Na3Cl2Br [Immm, No. 71]; DFT (PBE); mass density: 2.488 g cm⁻³; average nearest-neighbor distance: 2.851 Å; a-axis lattice constant: 4.097 Å; unit cell dimension b: 5.817 Å; lattice parameter c: 12.31 Å; mean distance between the sodium site and the 6 closest atoms: 2.903 Å
Ag2CdSnSe4 [I-42m, No. 121]; DFT (PBEsol); mass density: 5.811 g cm⁻³; average nearest-neighbor distance: 2.591 Å; a-axis lattice constant: 5.986 Å; lattice parameter c: 12.16 Å; mean distance between the silver site and the 4 closest atoms: 2.594 Å [lab value: Ag2CdSnSe4 (orthorhombic, Cmc21): density 5.821 g/cm³ (X-ray density)]
L10 PtFe [P4/mmm]; DFT (PBEsol); mass density: 15.45 g cm⁻³; average nearest-neighbor distance: 2.663 Å; a-axis lattice constant: 2.689 Å; lattice parameter c: 3.731 Å; mean distance between the platinum site and the 12 closest atoms: 2.672 Å [lab value: a = 2.722, c = 3.7 Å (diffraction); PtFe (tetraferroplatinum, tetragonal, P4/mmm): density 15.16 g/cm³]
LaPd5 [P6/mmm]; DFT (PBEsol); mass density: 10.32 g cm⁻³; average nearest-neighbor distance: 2.735 Å; a-axis lattice constant: 5.308 Å; lattice parameter c: 4.426 Å; mean first-shell distance ⟨R⟩ for the Pd site: 2.679 Å [lab value: a = 5.3, c = 4.431 Å (diffraction)]